Computed values

tetragonal Sc3Pd2Ni (P4/mmm) by HSE03 => lowest zone-center optical phonon frequency (negative if imaginary) 75.39 cm⁻¹
WNi3 (P63/mmc) by HSE06 => atomic volume 11.6 Å3/atom
rhombohedral ordered InSe0.75S0.25 (R3m), external pressure of 0.5 GPa by PET-MAD-S 1.6+D3(BJ) (machine-learned potential) => atomic volume 28.0 Å3/atom
monoclinic SnCdHgZnS4 (Pm) by GW (G0W0 from r2SCAN) => calculated band gap 2.45 eV
rhombohedral Cd5S2SeTe2 (R3m) by r²SCAN => formation enthalpy -0.67 eV atom⁻¹
rhombohedral Na3AuSe2 (R-3c) by PBEsol => atomic volume 25.6 Å3/atom
Sc5AlN6 (P2/m) by AM05 (remark: doubtful: the gap is so narrow that the bands may be crossed or inverted) => calculated band gap 0.05 eV
cubic Mo6RhCu (Pm-3) by MACE-MPA-0 (machine-learned potential) => Voigt–Reuss–Hill shear modulus 84.61 GPa, Young's modulus (Voigt–Reuss–Hill average) 230.7 GPa, elastic stiffness c11 449.1 GPa, elastic stiffness c12 196.5 GPa, elastic stiffness c44 64.38 GPa, Hill-averaged Poisson ratio 0.363
tetragonal RuNiCu4 (P4/mmm) by HSE06 => bulk modulus B 172 GPa
trigonal CGe8Si3 (P3m1) by HSE06 => formation enthalpy 0.28 eV atom⁻¹
tetragonal Li2HgBr4 (P-42m) by r²SCAN => unit-cell parameter a 5.929 Å, length of lattice vector c 5.810 Å, D_calc 4.343 g cm⁻³, average distance from each atom to its closest neighbor 2.550 Å
rhombohedral BiCrO3 (R-3c) by PBEsol (remark: not the ground state) => hole effective mass mh* harmonically averaged over directions 3.041 m₀, maximum site-projected spin moment 2.301 μB; vs lab value: BiCrO3 (monoclinic distorted perovskite, C2/c): ordered moment = 2.55 μB (powder, for Cr, neutron diffraction)
LiCu2SbS4 (I-4) by PBEsol (remark: without LO-TO splitting) => maximum zone-center phonon frequency (no LO-TO splitting) 398 cm⁻¹
hexagonal ordered NbSe1.5Te0.5 (P-6m2) by SCAN+rVV10 => atomic volume 23.5 Å3/atom
tetragonal BaMgAgGe2 (I-4m2) by r²SCAN => calculated band gap 0.00 eV
La2SbO2 (I4/mmm) by r²SCAN => formation enthalpy -2.95 eV atom⁻¹
rhombohedral Sn3Ge2SiN8 (R3m), external pressure of 3 GPa by optPBE-vdW => atomic volume 11.5 Å3/atom
rhombohedral ordered Mg0.75Zn0.25O (R-3m), ε_[0001] = -1.5%, uniaxial by HSE06+BSE => binding energy of the first direct exciton 0.540 eV, n(589 nm) with excitonic effects 1.880
BaMg2O3 (Immm) by WC => atomic volume 13.4 Å3/atom
tetragonal SrNb2Pt2 (I4/mmm) by HSE06 => calculated band gap 0.00 eV
GaAl2P2Sb (I-4m2), at 3 GPa by DD-RSH-CAM => calculated lowest direct bandgap 1.709 eV
Ti4AuSiN2 (P-6m2) by PBEsol => atomic volume 12.5 Å3/atom
rhombohedral Hf2Mn3Ir (R-3m), -2% isotropic strain within the (11-20) plane by HSEsol (remark: not the ground state) => density of states within about 0.2 eV of the Fermi energy 0.337 states/eV per atom, spin polarization around the Fermi energy 15.27 %, maximum site-projected spin moment 3.614 μB, strain energy 13.53 meV/atom, ⟨σ∥⟩ (tension positive) -6.867 GPa
tetragonal LaInN (P4/nmm) by r²SCAN => formation enthalpy -0.78 eV atom⁻¹
monoclinic In3GaS4Te2 (Cm) by r²SCAN => low-frequency dielectric constant 8.3
monoclinic Ag2MnSiS3Se (Cm) by MACE-MPA-0 (machine-learned potential) => atomic volume 22.6 Å3/atom
tetragonal MgC2 (P4_2/mnm), +0.8% isotropic strain within the (110) plane by r²SCAN => unit-cell parameter a 3.948 Å, length of lattice vector c 4.974 Å, D_calc 2.071 g cm⁻³, average distance from each atom to its closest neighbor 1.553 Å, d_min(C–first shell) 1.245 Å, maximum distance from C to its first-shell neighbors 1.247 Å; vs lab value: unstrained MgC2 (P42/mnm): a = 3.934, c = 5.021 Å (powder, diffraction); unstrained MgC2 (tetragonal, P42/mnm): density = 2.1 g/cm³
cubic SrMgGa2 (Fm-3m) by mBEEF => formation enthalpy -0.23 eV atom⁻¹
monoclinic Sc6BiSbPS3 (C2) by LDA => atomic volume 19.2 Å3/atom
tetragonal YPt3P (P4mm), -2% isotropic strain within the (001) plane by PET-MAD-S 1.6 (machine-learned potential) => lowest zone-center optical phonon frequency (negative if imaginary) 76.96 cm⁻¹
orthorhombic SrCaMn4Ge4 (Cmmm) by PBEsol => atomic volume 17.4 Å3/atom
Mg3GeO (Pm-3m) by r²SCAN => formation enthalpy -1.19 eV atom⁻¹